Simulation summary

As2S9 (R32) / r2SCAN+rVV10 / volume per atom: 31.3 Å³/atom
GdFe15InSi15O48 (P1, #1) / HSEsol / volume per atom: 11.0 Å³/atom
SrCe2O4 (Fd-3m, #227) / r2SCAN / volume per atom: 18.9 Å³/atom
Nb6Pd16Al7 (Fm-3m) / LDA / volume per atom: 14.8 Å³/atom
BaRuO3 (P-6m2, #187) / r2SCAN / volume per atom: 14.5 Å³/atom [measured: BaRuO3 (R-3m): volume 13.78 Å³/atom (diffraction)]
Sr2Ca3O(O2)4 (C2/m) / r2SCAN / volume per atom: 13.4 Å³/atom
C14 HfAl2 / r2SCAN / volume per atom: 17.0 Å³/atom
Pt5Al (P-62m, #189) / r2SCAN / volume per atom: 15.0 Å³/atom
Ir3Ga (Pm-3m) / r2SCAN / volume per atom: 14.2 Å³/atom
Sc2Ge3Br6Cl6 (P-31m, #162) / r2SCAN+rVV10 / volume per atom: 27.8 Å³/atom
ordered W0.5Mo0.5Te2 (P-6m2, #187) / r2SCAN+rVV10 / volume per atom: 25.7 Å³/atom
LiCdZnGaO4 (Pc, #7) / r2SCAN / volume per atom: 12.2 Å³/atom